Calculated properties

r²SCAN run on intermetallic Lu4YNiCu2 (No. 123) finished: heat of formation = -0.21 eV atom⁻¹
vdW-DF3-opt2 run on Zr4PSCl4 (No. 164) finished: heat of formation = -1.72 eV atom⁻¹
r²SCAN run on molybdenum zinc gallium boride Mo3ZnGa2B3 (No. 63) finished: heat of formation = -0.30 eV atom⁻¹
r²SCAN run on Na2Ta2O5F2 (No. 8) finished: heat of formation = -3.04 eV atom⁻¹
r²SCAN run on RbVTeO6 (P1) finished: heat of formation = -1.86 eV atom⁻¹
r²SCAN run on intermetallic Ra2AuTl (No. 51) finished: heat of formation = -0.54 eV atom⁻¹
r²SCAN run on erlichmanite (osmium(IV) sulfide) finished: heat of formation = -0.50 eV atom⁻¹; vs lab value: formation enthalpy -34.9 kcal/mol (298 K)
r2SCAN+rVV10 run on intermetallic V2Ga5 (No. 127) finished: heat of formation = -0.32 eV atom⁻¹; vs lab value: formation enthalpy -0.172 eV/atom (powder, 298 K, direct synthesis calorimetry)
r²SCAN run on caesium arsenate (Cs3AsO4) (No. 121) finished: heat of formation = -1.79 eV atom⁻¹; vs lab value: Cs3AsO4 (phase not stated): formation enthalpy -1668.5 kJ/mol, or -2.1616 eV/atom (298.15 K)
r2SCAN+rVV10 run on α-palladous chloride finished: heat of formation = -0.68 eV atom⁻¹; vs lab value: formation enthalpy -41.39 kcal/mol (orthorhombic, 298 K)
r²SCAN run on Y2(CO3)2(SO4) (No. 18) finished: heat of formation = -2.35 eV atom⁻¹
r²SCAN run on SrZnGeSe4 (No. 23) finished: heat of formation = -1.06 eV atom⁻¹